Within DFT-PBEsol, Cu2LuSi2 (I4/mmm) (remark: without LO-TO splitting) is found to have a highest Γ-point phonon frequency of 488 cm⁻¹.

Within DFT-PBEsol, MoHfN2 (P-6m2) (remark: without LO-TO splitting) is found to have a highest Γ-point phonon frequency of 539 cm⁻¹.

Within DFT-PBEsol, TiSi2C3 (P3m1) (+0.75% isotropic strain within the (0001) plane) (remark: without LO-TO splitting) is found to have a highest Γ-point phonon frequency of 810 cm⁻¹.

bütschliite CaK2C2O6 was studied in DFT-PBEsol (remark: without LO-TO splitting), where its highest Γ-point phonon frequency equals 1419 cm⁻¹. In the lab, CaK2C2O6 (R-3m) shows a highest zone-centre phonon of 1401 cm⁻¹ (Raman spectroscopy).

rock-salt lithium bromide (Fm-3m) was studied in DFT-PBE (remark: without LO-TO splitting), where its highest Γ-point phonon frequency equals 142 cm⁻¹. Experiment gives LiBr (Fm-3m) a highest zone-centre phonon of 170 cm⁻¹ (film, far-infrared transmission).

Within DFT-PBEsol, Ga2PSb (P3m1) (remark: without LO-TO splitting) is found to have a highest Γ-point phonon frequency of 340 cm⁻¹.

RhPtAl2 (P4/mmm) was studied in PET-OMat-S (machine-learned potential) (remark: without LO-TO splitting), where its highest Γ-point phonon frequency equals 379 cm⁻¹.

β′-AgMg (external pressure of 10 GPa) was studied in DFT-PBEsol (remark: without LO-TO splitting), where its highest Γ-point phonon frequency equals 254 cm⁻¹.

Within DFT-PBEsol, nickeline (nickel arsenide) (P6_3/mmc) (external pressure of 4 GPa) (remark: without LO-TO splitting) is found to have a highest Γ-point phonon frequency of 312 cm⁻¹.

Within DFT-PBEsol, SnPdAuIn (P3m1) (remark: without LO-TO splitting) is found to have a highest Γ-point phonon frequency of 196 cm⁻¹.

InScN2 (R-3m) was studied in PET-OMat-S (machine-learned potential) (remark: without LO-TO splitting), where its highest Γ-point phonon frequency equals 600 cm⁻¹.

Within DFT-PBEsol, rock-salt NaF (Fm-3m) (remark: without LO-TO splitting) is found to have a highest Γ-point phonon frequency of 245 cm⁻¹. When it is measured, the highest zone-centre phonon is 250.5 cm⁻¹.

HfRuPtSi2 (I-4m2) was studied in PET-OMAD-S (machine-learned potential) (remark: without LO-TO splitting), where its highest Γ-point phonon frequency equals 581 cm⁻¹.

Within DFT-PBEsol, Sr2ZnN2 (I4/mmm) (remark: without LO-TO splitting) is found to have a highest Γ-point phonon frequency of 661 cm⁻¹.

Within PET-OMAD-S (machine-learned potential), half-Heusler BiFeNb (remark: without LO-TO splitting) is found to have a highest Γ-point phonon frequency of 248 cm⁻¹.

Hg2STe (P-4m2) was studied in DFT-PBEsol (remark: without LO-TO splitting), where its highest Γ-point phonon frequency equals 211 cm⁻¹.

Within DFT-PBEsol, breithauptite (NiSb) (P63/mmc) (-1.5% uniaxial strain along [0001]) (remark: without LO-TO splitting) is found to have a highest Γ-point phonon frequency of 283 cm⁻¹.

cubic perovskite cesium calcium fluoride was studied in DFT-PBE (remark: without LO-TO splitting), where its highest Γ-point phonon frequency equals 328 cm⁻¹.

Within DFT-PBE, zinc selenide (ZnSe) (+1% isotropic strain within the (111) plane) (remark: without LO-TO splitting) is found to have a highest Γ-point phonon frequency of 193 cm⁻¹. Measurements on unstrained ZnSe (zinc blende, F-43m) find a highest zone-centre phonon of 205 cm⁻¹ (powder, 300 K, Raman scattering).

Within SevenNet-0 (machine-learned potential), MoWTaN3 (P3m1) (remark: without LO-TO splitting) is found to have a highest Γ-point phonon frequency of 633 cm⁻¹.

Within DFT-PBEsol, Al3NiPtRh (P4mm) (remark: without LO-TO splitting) is found to have a highest Γ-point phonon frequency of 375 cm⁻¹.

AlCuTi2 (P4/mmm) was studied in PET-OMAD-S (machine-learned potential) (remark: without LO-TO splitting), where its highest Γ-point phonon frequency equals 310 cm⁻¹.

Within DFT-PBEsol, VZn3 (Pm-3m) (at 4 GPa) (remark: without LO-TO splitting) is found to have a highest Γ-point phonon frequency of 292 cm⁻¹.

SnNi2Ag (Fm-3m) was studied in MACE-MPA-0 (machine-learned potential) (remark: without LO-TO splitting), where its highest Γ-point phonon frequency equals 166 cm⁻¹.